{"compound": "Li6B5C7", "space_group": "P-62m, no. 189", "method": "DFT (PBE)", "rigidity modulus [GPa]": 124, "elastic modulus (E) [GPa]": 296}
{"compound": "TlClO2", "space_group": "P-42_1m, no. 113", "method": "r2SCAN+rVV10", "density ρ [g/cm³]": 6.34, "ΔE vs. competing phases [meV/atom]": 408, "atomization energy per atom [eV/atom]": 2.61}
{"compound": "MnRuF6", "space_group": "R-3", "method": "r2SCAN+U", "density ρ [g/cm³]": 4.24, "ΔE vs. competing phases [meV/atom]": -61}
{"compound": "Ag3V2F14", "space_group": "P3", "method": "r2SCAN+U", "volume per atom [Å^3/atom]": 15.9}
{"compound": "LaI3", "space_group": "Cmcm, no. 63", "experiment": "density 5.6 g/cm³ (orthorhombic, 298 K), cohesive energy 3.67 eV per atom (heats of formation)", "method": "r2SCAN+rVV10", "density ρ [g/cm³]": 5.52, "atomization energy per atom [eV/atom]": 3.92}
{"compound": "Y(OH)F2·H2O", "space_group": "Pnma, no. 62", "method": "r2SCAN+rVV10", "ΔE vs. competing phases [meV/atom]": 20}
{"compound": "Fe6Rh2N", "space_group": "I4/mmm, no. 139", "method": "r2SCAN meta-GGA", "enthalpy of formation [eV/atom]": -0.04}
{"compound": "Eu2PBr2", "space_group": "P-3m1, no. 164", "system": "U: 5, valence: 2", "method": "r2SCAN+U, with Eu²⁺ and U = 5 eV", "top of the occupied 4f states (r2SCAN+U) [eV]": -0.7, "r2SCAN+U energy of the lowest unoccupied 4f state [eV]": 9.3}
{"compound": "Hg2SiO4", "space_group": "I4_1/a, no. 88", "method": "HSE06 hybrid DFT", "enthalpy of formation [eV/atom]": -1.40}
{"compound": "MnSiTeO6", "space_group": "P312, no. 149", "method": "r2SCAN+U+rVV10", "magnetic moment per atom [μB/atom]": 0.00}
{"compound": "Lu2Te3", "space_group": "Fddd, no. 70", "experiment": "density 7.8 g/cm³", "method": "r2SCAN+D4", "density ρ [g/cm³]": 7.41}
{"compound": "Sr2MnSnO6", "space_group": "I4/m", "method": "r2SCAN meta-GGA", "density ρ [g/cm³]": 6.12, "atomization energy per atom [eV/atom]": 5.23}
{"compound": "Li2Mn2Tl13O3", "space_group": "C2/m", "method": "r2SCAN meta-GGA", "enthalpy of formation [eV/atom]": -0.59}
{"compound": "Ta7Ni6Os3B2", "space_group": "Amm2, no. 38", "method": "DFT (PBE)", "density ρ [g/cm³]": 15.07, "ΔE vs. competing phases [meV/atom]": 24, "atomization energy per atom [eV/atom]": 7.26, "DOS at EF [per eV per atom]": 0.58}
{"compound": "Na2SiTeO6", "space_group": "R3, no. 146", "method": "r2SCAN meta-GGA", "magnetic moment per atom [μB/atom]": 0.00}
{"compound": "TiFeSi", "space_group": "P-62m, no. 189", "experiment": "TiFeSi (Ima2): volume 13.23 Å³/atom (diffraction)", "method": "DFT (PBE)", "volume per atom [Å^3/atom]": 13.1}